First-principles data

stannite copper cadmium tin selenide [No. 121], substitutional silicon impurity at the tin site (SiSn), 12.5% Si doping / PBEsol0 (remark: doubtful: differences from other cells or methods may come from unequal k-meshes, smearings or other settings) / calculated maximum bandgap in the neighbourhood of the Fermi energy 1.474 eV / calculated E_LUMO − E_HOMO 1.474 eV; vs measured: undoped Cu2CdSnSe4 (I-42m): band gap = 0.9 eV
AgAlSiSe4 [I-4], Mn substituting for Ag, 1 in 5 / HISS / calculated maximum bandgap in the neighbourhood of the Fermi energy 2.691 eV / calculated E_LUMO − E_HOMO 0.488 eV / net spin magnetic moment per cell 4 Bohr magnetons / highest spin moment of any atom 4.066 Bohr magnetons
ilmenite-type calcium metastannate, substitutional molybdenum impurity at the tin site (MoSn), 1/6 substitution / PBEsol / calculated maximum bandgap in the neighbourhood of the Fermi energy 2.266 eV / calculated E_LUMO − E_HOMO 0.000 eV; vs measured: undoped CaSnO3 (R-3): band gap = 4.4 eV (powder, optical absorption)
Be3Cd2Se7Zn2 [No. 8], substitutional tellurium impurity at the selenium site (TeSe) (site 2 of 7), 1/21 substitution / PBEsol / calculated maximum bandgap in the neighbourhood of the Fermi energy 1.193 eV / calculated E_LUMO − E_HOMO 1.193 eV
As2Ga3InP2 [No. 38], neutral lithium at an interstitial site (Li_{i}), periodic cell with 32 atoms / r²SCAN / calculated maximum bandgap in the neighbourhood of the Fermi energy 0.991 eV / calculated E_LUMO − E_HOMO 0.000 eV
trilithium niobate [No. 217], substitutional manganese impurity at the lithium site (MnLi), 1/12 substitution / HSE06 (remark: doubtful) / calculated maximum bandgap in the neighbourhood of the Fermi energy 1.523 eV
wurtz-kesterite CZSiS, substitutional silver impurity at the copper site (AgCu) (site 2 of 2), 1/8 substitution / DSH / calculated maximum bandgap in the neighbourhood of the Fermi energy 3.588 eV / calculated E_LUMO − E_HOMO 3.588 eV; vs measured: undoped Cu2ZnSiS4 (α, orthorhombic): band gap = 3.25 eV
BaO5SiZr [No. 15] / HSE06 / calculated maximum bandgap in the neighbourhood of the Fermi energy 5.697 eV / calculated E_LUMO − E_HOMO 5.697 eV
AsGa2In3P4 [No. 8] / r²SCAN / calculated maximum bandgap in the neighbourhood of the Fermi energy 1.082 eV / calculated E_LUMO − E_HOMO 1.082 eV
Ba2O3Zn [No. 15] / HISS / calculated maximum bandgap in the neighbourhood of the Fermi energy 5.278 eV / calculated E_LUMO − E_HOMO 5.278 eV
GaO3Sc [No. 15], substitutional phosphorus impurity at the oxygen site (PO) (next to 1 Ga and 2 Sc), 1/24 substitution / HSE12s / calculated maximum bandgap in the neighbourhood of the Fermi energy 1.792 eV / calculated E_LUMO − E_HOMO 1.792 eV / net spin magnetic moment per cell 1 Bohr magnetons / highest spin moment of any atom 0.405 Bohr magnetons
Hf2SnS6, neutral Hf vacancy in a sheet, 36-atom cell / HISS / calculated maximum bandgap in the neighbourhood of the Fermi energy 2.080 eV / calculated E_LUMO − E_HOMO 2.080 eV